When ordered Mg₀.₅Hg₀.₅Se₀.₅Te₀.₅ (space group No. 156) is calculated with DFT-HSE06, the heat of formation is -0.73 eV atom⁻¹.
Experiment gives unstrained BaNi2P2 (I4/mmm) a band gap of 0 eV (a metal, no gap). When BaNi₂P₂ (space group No. 139) ((001)-plane biaxial strain: +2.4%) is calculated with DFT-HSE06, the calculated Eg is 0.00 eV.
We ran DFT-r2SCAN on ordered SrScIn₀.₇₅Ga₀.₂₅ (space group No. 107) (-2% [110] uniaxial strain) and found that its volume is 31.2 Å³/atom.
We ran HSE06+D3(BJ) on ScSb₃SeTe₅ (space group No. 6) and found that its calculated smallest direct gap is 0.802 eV and its hole effective mass (harmonic mean over directions) is 0.131 m_0.